PBEsol predicts that monoclinic Mg3Cd2HgTe6 (space group Cm) has a computed smallest direct gap of 0.961 eV. HSE06 gives Mg2Hg6S5Se3 (space group P3m1) a computed smallest direct gap of 0.414 eV. HSE06 gives SrPdF6 (space group R-3m) a computed smallest direct gap of 4.394 eV. PBE0 gives tetragonal V2CoIrSi2 (space group P-4m2) a computed smallest direct gap of 2.046 eV. r²SCAN gives Na2AgTl3S6 (space group C2/m) (+2.25% biaxial strain in the (001) plane) a computed smallest direct gap of 0.411 eV. HSE06 predicts that cubic MgBe3Se4 (space group P-43m) has a computed smallest direct gap of 3.634 eV and a hole mass (harmonic mean over directions) of 0.433 m_e. HSE06 gives polar orthorhombic ZrO2 (ε_biax = -1.5% in the (010) plane) a computed smallest direct gap of 5.785 eV, a hole mass (harmonic mean over directions) of 1.820 m_e, an energy relative to the unstrained cell of 6.594 meV/atom and a mean in-plane stress, positive in tension of -6.321 GPa. As measured, unstrained ZrO2 (monoclinic, P21/c) has a smallest direct gap of 5.3 eV (electron energy loss spectroscopy). r2SCAN+D3(BJ) gives monoclinic Sc2AlInS6 (space group Cm) (remark: doubtful: the cells may differ in a second way, such as a distortion that only some of them made, so their differences needn't come from the stated change) a computed smallest direct gap of 2.037 eV. HSE06 gives α-Ga2O3 (space group R-3c) (+1.2% biaxial strain in the (10-10) plane) a computed smallest direct gap of 4.631 eV, an energy relative to the unstrained cell of 3.178 meV/atom and a mean in-plane stress, positive in tension of 4.571 GPa. When unstrained Ga2O3 (α (corundum), R-3c) is measured, the smallest direct gap is 5.3 eV. GW (G0W0@r2SCAN) gives orthorhombic SrSn3Ti4O12 (space group Amm2) (at 8 GPa) a computed smallest direct gap of 2.445 eV. HSE06+D3 predicts that C4H6I2N2Zn (space group Cmcm) has a computed smallest direct gap of 5.125 eV. B3LYP predicts that monoclinic PbCd2ZnSe4 (space group Cm) (ε_biax = +1.6% in the (010) plane) has a computed smallest direct gap of 2.099 eV.